{"compound": "BeTe", "space_group": "F-43m", "method": "MS2", "elastic constant C33 [GPa]": 105, "elastic constant C44 [GPa]": 54.1, "elastic constant C66 [GPa]": 54.1}
{"compound": "CeRhAs", "space_group": "Pnma", "experiment": "volume = 19.92 Å³/atom (diffraction)", "method": "revPBE+D3", "volume [Å³ per atom]": 19}
{"compound": "CuSe3Br", "space_group": "Pmna, #53", "experiment": "a = 14.363, b = 4.488, c = 7.696 Å (diffraction, on the paper's own axes)", "method": "r²SCAN+rVV10", "lattice constant a [Å]": 14.340, "lattice constant b [Å]": 4.555, "lattice constant c [Å]": 7.615}
{"compound": "Hg3AsS4Cl", "space_group": "P6_3mc, #186", "system": "structure from r2SCAN relaxation", "method": "CAM-B3LYP", "calculated least direct gap [eV]": 5.41}